- Ba2ZrPbO6 (space group P4/mmm): DFT (PBE) volume 15.8 Å³/atom
- VMn (space group Pm-3m), -3% biaxial strain in the (001) plane: r2SCAN meta-GGA volume 11.2 Å³/atom; vs observed: unstrained VMn (Pm-3m): volume = 12.19 Å³/atom (diffraction)
- GeSn3S3Se5 (space group P3m1): r2SCAN+rVV10 (remark: doubtful: it includes the strain energy of another functional's geometry) formation energy -0.39 eV/atom
- AlW6 (space group Fmmm): EAM (force field) volume 16.2 Å³/atom
- Pb2TiMnO6 (space group Fm-3m): TPSS (remark: not the ground state) largest spin moment on one atom 2.546 μB
- Ga2GeSiO7 (space group Cm): DFT (PBEsol) calculated smallest direct gap 2.766 eV
- ordered Cu3Sn0.5Ge0.5 (space group Pmm2), +3% uniaxial strain along [001], other dimensions held: DFT (PBE) density of states within about 0.2 eV of the Fermi level 0.294 states/eV per atom, uniaxial stress, positive in tension 3.792 GPa
- ordered ZnSn0.5Ge0.5O3 (space group C2/m), +1% uniaxial strain along [001]: LAK calculated band gap 2.33 eV
- BaSrHf2O6 (space group P4/mmm): HSE06@PBE calculated smallest direct gap 5.692 eV
- orthorhombic potassium niobate: DFT (PBEsol) calculated smallest direct gap 2.794 eV
- Cd2SSe (space group P-4m2): AM05 bulk modulus 54 GPa
- In3PAs2 (space group I-4m2), -1.5% biaxial strain in the (001) plane: GFN1-xTB (tight binding) volume 27.2 Å³/atom
- laffittite (AgHgAsS3), -1.5% biaxial strain in the (001) plane: LAK mean electron effective mass 0.77 m_e
- β-tin nitride: DFT (PBEsol) volume 17.0 Å³/atom
- ordered In1.5Al0.5O3 (space group R3), +2.4% biaxial strain in the (10-10) plane: DFT (PBE) mean electron effective mass 0.18 m_e
- tin diselenide, isolated sheet, +2.4% uniaxial strain in its plane, at right angles to a shortest lattice vector, other dimensions held: WC energy relative to the unstrained cell 4.320 meV/atom, uniaxial stress, positive in tension 1.447 N/m
- Sb2Ga2PAs3 (space group R3m): DFT (PBE) formation energy -0.02 eV/atom
- Ti2PN (space group P4/mmm), at 9 GPa: DFT (PBE) density of states within about 0.2 eV of the Fermi level 0.542 states/eV per atom, mean Fermi velocity 5.385 10⁵ m/s
- LaScMn2O6 (space group P-3m1): DFT (PBEsol) density 5.204 g/cm³, mean distance to the nearest neighbour 1.973 Å, lattice constant a 3.601 Å, lattice constant c 11.07 Å, mean distance from the La site to its 6 nearest neighbours 2.355 Å
- KCd13 (space group Fm-3c): PET-OMat-S (machine-learned potential) volume 25.0 Å³/atom; vs observed: volume = 23.39 Å³/atom (diffraction)
- NaNbSe2 (space group P63/mmc): r2SCAN meta-GGA calculated band gap 0.71 eV
- InAlSb2 (space group R3m): DFT (PBE) formation energy -0.13 eV/atom
- titanium orthosilicate (space group F-43m): MACE-MPA-0+D3(BJ) (machine-learned potential) longitudinal speed of sound in a polycrystal 8.686 km/s, transverse speed of sound in a polycrystal 3.728 km/s, elastic Debye temperature 456.7 K
- ordered Sn0.25Ge0.75O2 (space group Cmmm): r2SCAN+D3(BJ) hole mass (harmonic mean over directions) 1.357 m_e